Formula	Symmetry	Theory	Remark	Result	experiment
KDP-type ADA	-	SCAN	-	unit-cell edge length a 7.571 Å; unit-cell parameter c 7.735 Å	a = 7.679, c = 7.715 Å (tetragonal, paraelectric, 216 K)
tetragonal thallium indium diselenide	-	optB88-vdW	-	unit-cell edge length a 8.148 Å; unit-cell parameter c 6.953 Å	a = 8.084, c = 6.844 Å (TlSe type, 298 K, X-ray powder diffraction)
Ta₄AlC₃ MAX phase	-	rev-vdW-DF2	-	unit-cell edge length a 3.090 Å; unit-cell parameter c 24.627 Å	a = 3.108, c = 24.057 Å (polycrystal, XRD)
CdI2-type germanium diiodide	-	revTPSS	it relaxed far from the starting structure	unit-cell edge length a 4.250 Å; unit-cell parameter c 8.821 Å	a = 4.249, c = 6.833 Å (hexagonal, single crystal)
silicon hexaboride (SiB₆)	Pm3̄m, #221	revTPSS	-	unit-cell edge length a 4.116 Å	a = 4.13 Å (diffraction)
europium(II,III) sulfide (Eu₃S₄)	I4̄3d, #220	revPBE	-	unit-cell edge length a 8.662 Å	a = 8.537 Å (Th3P4 type)
calcium hexaboride (CaB₆)	Pm3̄m, #221	r²SCANh	-	unit-cell edge length a 4.134 Å	a = 4.15 Å (CaB6 type (D21))
B3 Ba6 Bi1 S12	P2₁/c, #14	BEEF-vdW	-	unit-cell edge length a 13.123 Å; unit-cell parameter b 21.372 Å; unit-cell parameter c 8.598 Å; β angle 102.04 deg	-
orthorhombic dicobalt silicide	-	DFT (r2SCAN)	-	unit-cell edge length a 4.850 Å; unit-cell parameter b 3.703 Å; unit-cell parameter c 6.961 Å	a = 4.918, b = 3.738, c = 7.109 Å (diffraction, on the paper's own axes)
C15 ZrV₂	Fd3̄m, #227	rVV10	-	unit-cell edge length a 7.387 Å	a = 7.439 Å (C15)
CrB-type scandium monosilicide	Cmcm, #63	revPBE+D3	-	unit-cell edge length a 3.910 Å; unit-cell parameter b 9.733 Å; unit-cell parameter c 3.604 Å	a = 3.988, b = 9.882, c = 3.659 Å (powder, experimental cell quoted from ICSD 42946, on the paper's own axes)
monoclinic chlorate of potash	P2₁/m, #11	r²SCAN+D3	-	unit-cell edge length a 4.617 Å; unit-cell parameter b 5.531 Å; unit-cell parameter c 6.773 Å; β angle 107.33 deg	a = 4.657, b = 5.591, c = 7.099 Å (single crystal, single-crystal X-ray diffraction, on the paper's own axes)
Sr-122 (SrFe₂As₂)	I4/mmm, #139	r²SCAN+rVV10	-	unit-cell edge length a 3.954 Å; unit-cell parameter c 12.564 Å	a = 3.929, c = 12.317 Å
vanadium(III) oxide chloride (VOCl)	Pmmn, #59	DFT (r2SCAN)	-	unit-cell edge length a 3.305 Å; unit-cell parameter b 3.755 Å; unit-cell parameter c 8.214 Å	a = 3.77, b = 3.297, c = 7.907 Å (orthorhombic Pmmn, paramagnetic, 150 K, neutron powder diffraction, on the paper's own axes)
wurtz-kesterite Li₂ZnSnSe₄	-	SCAN	-	unit-cell edge length a 6.720 Å; unit-cell parameter b 7.048 Å; unit-cell parameter c 10.701 Å; β angle 128.86 deg	a = 6.685, b = 7.03 Å (single crystal, 296 K, single-crystal X-ray diffraction, on the paper's own axes)
willemite-type zinc germanate	-	r²SCAN+D3	-	unit-cell edge length a 14.204 Å; unit-cell parameter c 9.496 Å	a = 14.19, c = 9.46 Å (R-3)
As2O5	P212121	DFT (r2SCAN)	-	unit-cell edge length a 4.643 Å; unit-cell parameter b 8.490 Å; unit-cell parameter c 8.692 Å	a = 4.626, b = 8.45, c = 8.646 Å (diffraction, on the paper's own axes)
As1 Cs3 Nb2 Se11	Cc, #9	MS2	-	unit-cell edge length a 15.338 Å; unit-cell parameter b 14.209 Å; unit-cell parameter c 10.318 Å; β angle 96.95 deg	-
LiNb3O8	P21/c	r²SCAN+D3	-	unit-cell edge length a 7.453 Å; unit-cell parameter b 5.006 Å; unit-cell parameter c 15.260 Å; β angle 107.39 deg	a = 7.456 Å (powder X-ray diffraction, on the paper's own axes)
As1 Br1 Hg3 S4	P6₃mc, #186	PBE0	-	unit-cell edge length a 7.490 Å; unit-cell parameter c 10.066 Å	a = 7.43, c = 9.364 Å (hexagonal)
Ag2 Ba1 S4 Sn1	I222, #23	rVV10	-	unit-cell edge length a 6.933 Å; unit-cell parameter b 7.267 Å; unit-cell parameter c 8.180 Å	a = 6.885, b = 7.122, c = 8.136 Å (single crystal, single-crystal X-ray diffraction, on the paper's own axes)
AlB2-type vanadium diboride	-	DFT (PBE)	-	unit-cell edge length a 2.996 Å; unit-cell parameter c 3.026 Å	a = 2.998, c = 3.057 Å (AlB2 type)
Cs1 O6 Sc1 Se2	Pnma, #62	SCAN	-	unit-cell edge length a 17.518 Å; unit-cell parameter b 5.627 Å; unit-cell parameter c 6.992 Å	a = 17.48, b = 5.604, c = 6.992 Å (298 K, diffraction, on the paper's own axes)
Ce3 Ga3 Ge2 O10 S3	P6̄2c, #190	SCAN	-	unit-cell edge length a 10.113 Å; unit-cell parameter c 7.377 Å	-